Compound & Symmetry & Theory & Volume per atom [Å³/atom] & expt. \\
\hline
AgRhP2Se6 & C2/c & r2SCAN+rVV10 & 24 & - \\
Ag3Sb & I4/mmm, no. 139 & DFT-r2SCAN & 19 & Ag3Sb (Pmm2): volume = 18.93 Å³/atom (diffraction) \\
TlVF6 & P42/mcm, no. 132 & DFT-r2SCAN & 17 & - \\
K4Pt5In3 & Amm2 & DFT-r2SCAN & 23 & - \\
LiCu3ZrSe4 & P-43m & r2SCAN+rVV10 & 21 & - \\
NiAc2TcO6 & P21/c, no. 14 & r2SCAN+U & 13 & - \\
RbUBe4As4 & P4/mmm & DFT-r2SCAN & 19 & - \\
NaMn3O6 & Cmmm, no. 65 & DFT-r2SCAN & 10 & - \\